First-principles data

* NaCuO2 in C2/m: GGA-PBEsol atomic volume 12 Å^3/atom; vs measured: volume 11.44 Å³/atom (diffraction)
* monoclinic Al3C2LaMgN2 in C2/m: r2SCAN meta-GGA atomic volume 13 Å^3/atom
* monoclinic zinc phosphorus trisulfide in C2/m: r²SCAN+rVV10 atomic volume 20 Å^3/atom
* hexagonal MoN2Ti in P-6m2: r2SCAN meta-GGA atomic volume 10 Å^3/atom
* trigonal alumina in P-31m: r2SCAN meta-GGA atomic volume 11 Å^3/atom; vs measured: Al2O3 (R-3c): volume 8.50 Å³/atom (diffraction)
* orthorhombic S3ScU in Cmcm: r2SCAN meta-GGA atomic volume 21 Å^3/atom
* MgSi16As20 in C2/m: r²SCAN+rVV10 atomic volume 23 Å^3/atom
* tetragonal Be2IP in I-42d: r2SCAN meta-GGA atomic volume 20 Å^3/atom
* BiRh3O6 in C2/m: r2SCAN meta-GGA atomic volume 13 Å^3/atom
* tetragonal Ga2GeN4Zn in I-42m: r2SCAN meta-GGA atomic volume 11 Å^3/atom
* monoclinic BeF2H2O6SSr2 in C2: HSE06 hybrid DFT atomic volume 12 Å^3/atom
* monoclinic Hf5N10Y4 in C2/m: r2SCAN meta-GGA atomic volume 14 Å^3/atom
* triclinic Nb4O12SnSr in P-1: r2SCAN meta-GGA atomic volume 13 Å^3/atom
* B2 barium selenide: r²SCAN+rVV10 atomic volume 31 Å^3/atom; vs measured: BaSe (Fm-3m): volume 35.94 Å³/atom (diffraction)
* ScW2Mo in P4/nmm: r2SCAN meta-GGA atomic volume 18 Å^3/atom
* Ba2RhNbO6 in Fm-3m: HSE06 hybrid DFT atomic volume 13 Å^3/atom
* triclinic CCu6Ge5O18 in P-1: r²SCAN+U atomic volume 16 Å^3/atom
* HgCd3 in P63/mmc: r²SCAN+rVV10 atomic volume 22 Å^3/atom
* tetragonal AlO10VW2 in P-4: r2SCAN meta-GGA atomic volume 13 Å^3/atom
* trigonal Ru8Sb3Ti6 in P3m1: r2SCAN meta-GGA atomic volume 16 Å^3/atom
* triclinic Cl36Na18PtV5 in P-1: HSE06 hybrid DFT atomic volume 28 Å^3/atom
* trigonal AlCsN5Si2Ta in P3m1: r²SCAN+rVV10 atomic volume 21 Å^3/atom
* Bi5SbO8(NO3)4 in P2: optB86b-vdW atomic volume 13 Å^3/atom
* orthorhombic Li2MgSeSiTe3 in Pna21: r2SCAN meta-GGA atomic volume 29 Å^3/atom